DFT results

Calculations on barium chloride (BaCl2) (Pnma) with DFT-PBEsol yield a static dielectric constant ε0 of 10.4. Experimentally, it has a static permittivity of 11.4 (293 K, anhydrous, at 60 MHz).
With DFT (r2SCAN), we obtain for GaAl5P3As3 (P3m1) (+2% biaxial strain in the (0001) plane, other dimensions held) a static dielectric constant ε0 of 10.6.
With DFT-PBEsol, we obtain for lead zirconium titanium oxide (Pb2ZrTiO6) (P4mm) a static dielectric constant ε0 of 129.4. Experimentally, PbZr0.5Ti0.5O3 (tetragonal perovskite, mainly c-axis oriented, slight rhombohedral content, P4mm) has a static permittivity of 250 (film, along c, 300 K, LCR meter).
With PBE+D3(BJ), we obtain for AlCl3 (C2/m) a static dielectric constant ε0 of 5.7.
Calculations on cadmium zinc sulfide (Cd2ZnS3) (Imm2) (under an applied pressure of 6 GPa) with r²SCAN+D4 yield a static dielectric constant ε0 of 8.1.
Calculations on antipolar orthorhombic HfO2 with DFT-PBEsol yield a static dielectric constant ε0 of 17.9. Experimentally, HfO2 (phase not stated) has a static permittivity of 25 (298 K).
Calculations on HP3-SiS2 with DFT (LDA) yield a static dielectric constant ε0 of 8.2.
With DFT-PBE, we obtain for Al3PAs2 (I-4m2) (+3.6% uniaxial strain along [001]) a static dielectric constant ε0 of 11.4.